Computed values

## tantalum molybdenum sulfide TaMoS4 (Cm), -1.5% equibiaxial strain in (100)
PBE+D3(BJ) results
DOS near EF (about ±0.2 eV): 0.465 states/eV per atom
elastic strain energy: 7.099 meV per atom
direction-averaged in-plane stress σip (positive for tension): -4.168 GPa

## AgYSTe (Pmm2), in the unit cell of ScAgSTe
GGA-PBEsol results
remark: doubtful
hole effective mass (harmonic mean over directions): 0.304 m_0

## AgPbF6 (P-1)
GGA-PBEsol results
DOS near EF (about ±0.2 eV): 0.514 states/eV per atom

## CdGaS2Cl (P2/m)
GGA-PBE results
hole effective mass (harmonic mean over directions): 0.840 m_0

## calcite-type sodium nitrate, (0001) in-plane biaxial strain of +1.5%, no out-of-plane cell relaxation
HSE06@PBE results
calculated lowest direct bandgap: 5.438 eV

## Zr4CN3 (R-3m), -2.4% equibiaxial strain in (0001)
GGA-PBEsol results
DOS near EF (about ±0.2 eV): 0.275 states/eV per atom
elastic strain energy: 22.57 meV per atom
direction-averaged in-plane stress σip (positive for tension): -12.76 GPa

## VHf4CN4 (R3m), in the unit cell of Hf4ZrCN4
GGA-PBE results
DOS near EF (about ±0.2 eV): 0.485 states/eV per atom
spin polarisation near the Fermi level: 19.26 %
maximum local spin moment: 0.466 μ_B

## Ag3AsS3 (R3c)
vdW-DF-cx results
E_form: -0.16 eV/atom
experiment: formation enthalpy = -111 kJ/mol (by high-temperature calorimetry)

## fcc nickel, (111) in-plane biaxial strain of +2.4%, no out-of-plane cell relaxation
GGA-PBEsol results
DOS near EF (about ±0.2 eV): 1.829 states/eV per atom
mean carrier speed at the Fermi energy: 2.665 10⁵ m/s
spin polarisation near the Fermi level: -79.88 %
maximum local spin moment: 0.642 μ_B
experiment: unstrained Ni (Fm-3m): ordered moment = 0.62 μB (for Ni, neutron scattering)

## ordered Sc0.8Ga0.2N (I4/mmm)
SevenNet-l3i5 (machine-learned potential) results
Voigt–Reuss–Hill shear modulus: 126.1 GPa
aggregate Young's modulus Y (VRH): 312.2 GPa
elastic stiffness c11: 368.9 GPa
elastic stiffness c12: 92.75 GPa
elastic stiffness c13: 129.7 GPa
elastic stiffness c33: 344.8 GPa

## scandium niobium germanide ScNbGe2 (Pmn21), -0.75% equibiaxial strain in (100)
GGA-PBE results
remark: doubtful
DOS near EF (about ±0.2 eV): 0.263 states/eV per atom

## barium tin lead oxide Ba2SnPbO6 (Fm-3m), (110) in-plane biaxial strain of +1.6%, no out-of-plane cell relaxation
GGA-PBEsol results
mean nearest-neighbour distance: 2.262 Å
shortest O–X distance (X in the first shell): 2.069 Å
d_max from O to its first coordination shell: 2.185 Å